r2SCAN predicts that Tl3ZnF5 (P-43m) has a calculated bandgap energy of 3.55 eV.
rev-vdW-DF2 predicts that BaMgH₄ (Cmcm) has a calculated bandgap energy of 2.35 eV.
HSE06 predicts that Tl₃VSe₄ (I-43m) has a calculated bandgap energy of 2.30 eV.
HSE06 predicts that In2Ti2O7 (Fd-3m) has a calculated bandgap energy of 2.03 eV.
In experiments on BaGa2GeSe6 (alloy, R3), the band gap is 2.22 eV. HSE06 predicts that BaGa₂GeSe₆ (P1) has a calculated bandgap energy of 2.79 eV.
HSE06 predicts that K₂Pt(NO₂)₃Cl₃ (P2₁/m) has a calculated bandgap energy of 4.07 eV.
evGW0 gives vacancy-ordered double perovskite K₂TiCl₆ (Fm-3m) a calculated bandgap energy of 5.35 eV.
HSE06 gives LiPN₂ (Pna2₁) a calculated bandgap energy of 6.44 eV.
r2SCAN gives CoZnGe (P4/nmm) a calculated bandgap energy of 0.00 eV.
PBE0 predicts that ZnAl₂O₄ spinel has a calculated bandgap energy of 6.72 eV.
DD-r2SCANH with spin-orbit coupling gives ZnGa₂O₄ (R3m) a calculated bandgap energy of 4.99 eV.
r2SCAN predicts that Cd4B6O12Te (I-43m) has a calculated bandgap energy of 3.96 eV.
r2SCAN predicts that TaMnFeSi (F-43m) has a calculated bandgap energy of 0.52 eV.
Measurements on BiSI (Pnma) find a band gap of 1.59 eV. HSE06 gives BiSI (P3m1) a calculated bandgap energy of 2.08 eV.
r2SCAN predicts that MgCo₂O₄ (Fd-3m) has a calculated bandgap energy of 1.78 eV.
HSE06 gives CsRbNa₄O₃ (I4mm) a calculated bandgap energy of 3.39 eV.
HSE06 predicts that PbCl2F2 (I4/mmm) has a calculated bandgap energy of 2.79 eV.
r2SCAN predicts that RbNaCO₃ (P6₃/mmc) has a calculated bandgap energy of 4.93 eV.
r2SCAN predicts that KLiY₂O₄ (R3m) has a calculated bandgap energy of 4.24 eV.
HSE06 gives RbSnBr₃ (Pna2₁) a calculated bandgap energy of 1.70 eV.
r2SCAN predicts that BaLaNi₂N₂ (Pmn2₁) has a calculated bandgap energy of 0.00 eV.
HSE06 predicts that ThSi₂PoO₈ (I-4m2) has a calculated bandgap energy of 5.41 eV.
r2SCAN predicts that Na₄Mg₃Sb₂O₁₀ (C2) has a calculated bandgap energy of 3.75 eV.
HSE06 predicts that ZnGa₂I₄ (P2₁) has a calculated bandgap energy of 2.80 eV.